DFT results

When AgCuGa2Se4 (I-4) (+2% biaxial strain in the (001) plane) is calculated with PBEsol, the lattice constant a is 5.854 Å, the lattice constant c is 10.90 Å, the density is 5.572 g/cm³, the mean distance to the nearest neighbour is 2.451 Å, the shortest distance from Ga to its first shell of neighbours is 2.442 Å and the longest distance from Ga to its first shell of neighbours is 2.461 Å.
When Fe2Co2Pt (R3m) is calculated with PBEsol, the formation energy is 0.07 eV/atom.
We ran PET-MAD-S 1.6 (machine-learned potential) on BAl3N4 (Pm, #6) and found that its volume is 9.2 Å³/atom.
We ran LDA on La2GeI2 (R-3m, #166) (remark: doubtful: it includes the strain energy of another functional's geometry) and found that its formation energy is -1.45 eV/atom.
We ran r²SCAN on MoCo2Al (P4/mmm) (remark: doubtful: it includes the strain energy of another functional's geometry) and found that its formation energy is -0.20 eV/atom.
When Ag2In4Sn (I4mm, #107) ((100) biaxial strain, ε = +1.6%) is calculated with SevenNet-0 (machine-learned potential), the energy relative to the unstrained cell is 0.322 meV/atom and the mean in-plane stress, positive in tension is 0.156 GPa.
When MoVTe2Se2 (P3m1, #156) is calculated with LDA, the volume is 21.7 Å³/atom.
When GeSiO4 (C2) (+4.5% uniaxial strain along [001]) is calculated with PBEsol, the mean electron effective mass is 0.61 m_e.
We ran MACE-MPA-0 (machine-learned potential) on CdSnO3 (R32) (+3% biaxial strain in the (0001) plane) (remark: without LO-TO splitting) and found that its highest zone-center phonon frequency is 576 cm-1.
We ran MACE-MPA-0 (machine-learned potential) on Ni5Au2 (C2/m, #12) and found that its shear modulus (Hill average) is 58.41 GPa and its Young's modulus (Hill average) is 156.7 GPa.
When Ba3ZrTi2O9 (P4/mmm, #123) (applied [110]–[001] shear of +4.5%) is calculated with r²SCAN (remark: doubtful), the hole mass (harmonic mean over directions) is 1.317 m_e.
We ran HSE06@PBE on MoSSe (P-3m1, #164) and found that its computed band gap is 1.03 eV. Measurements on MoSSe (P3m1) find an optical gap of 1.68 eV (film, 1 layer, photoluminescence).